crystal, space group, case, functional, polycrystalline longitudinal sound velocity [km s⁻¹], transverse elastic wave velocity in the polycrystal [km s⁻¹], elastic-constant Debye temperature TD [K], expt.
copper dialuminide, Fm-3m, keeping the PtAl2 lattice, PET-MAD-S 1.6 (machine-learned potential), 6.289, 3.796, 483.7, "unstrained CuAl2 (I4/mcm): Debye temperature 402 K (single crystal, from elastic constants, pulse-echo-overlap elastic constants at 4.2 K)"
body-centered cubic tungsten, -, -, GFN1-xTB (tight binding), 5.117, 2.776, 358.1, "longitudinal speed of sound 5220 m/s (298 K, annealed), transverse speed of sound 2.89 km/s (polycrystal, 295 K), Debye temperature 400 K (calorimetric, low-temperature limit)"
B2 AgMg, -, -, PET-OMat-S (machine-learned potential), 4.105, 2.182, 274.3, -
Br6Cs2CuPb, Fm-3m, -, PET-OMat-S (machine-learned potential), 2.631, 1.222, 125.5, -